- Ni2FeS3 (No. 148): r²SCAN density 5.19 g/cm³, cohesive energy 4.26 eV/atom
- MnWO4 (No. 5): r2SCAN+U volume 13.6 Å³ per atom [experimental value: MnWO4 (P2/c): volume 11.58 Å³/atom (diffraction)]
- HfAsH (No. 194): GGA-PBE energy of formation -0.73 eV per atom
- Bi2GeTe4 (No. 166): r2SCAN+D4 volume 32.8 Å³ per atom [experimental value: volume 29.61 Å³/atom (diffraction)]
- La2CoTiO6 (No. 14): GGA-PBE energy of formation -2.83 eV per atom
- ZrTiCuAs (No. 129): r²SCAN net moment 0.00 μB per atom
- LiSmB4O8 (P21212): r2SCAN+rVV10 volume 10.3 Å³ per atom
- K2PtS2 (No. 189): r2SCAN+rVV10 net moment 0.00 μB per atom
- LiBiF6 (No. 148): GGA-PBE calculated band gap 2.78 eV
- PbSnSe2 (No. 26): r2SCAN+rVV10 net moment 0.00 μB per atom
- CaCuF4 (No. 140): a test of r2SCAN's magnetic order (no splitting calculated) mean altermagnetic splitting in HSE06 0.000 eV
- Ba2NiTiO6 (R-3m): r²SCAN density 6.20 g/cm³, energy above competing phases 56 meV/atom, cohesive energy 5.67 eV/atom
- HAsOI2 (P-1): r2SCAN+D4 net moment 0.00 μB per atom
- SrBiCuTe3 (No. 63): r2SCAN+rVV10 bulk modulus 43 GPa
- UMoB4 (Cmmm), no spin: r²SCAN density 10.05 g/cm³, cohesive energy 6.52 eV/atom, states at Fermi level 0.738 per eV per atom
- LiBF4 (I41/amd): HSE06 calculated band gap 11.58 eV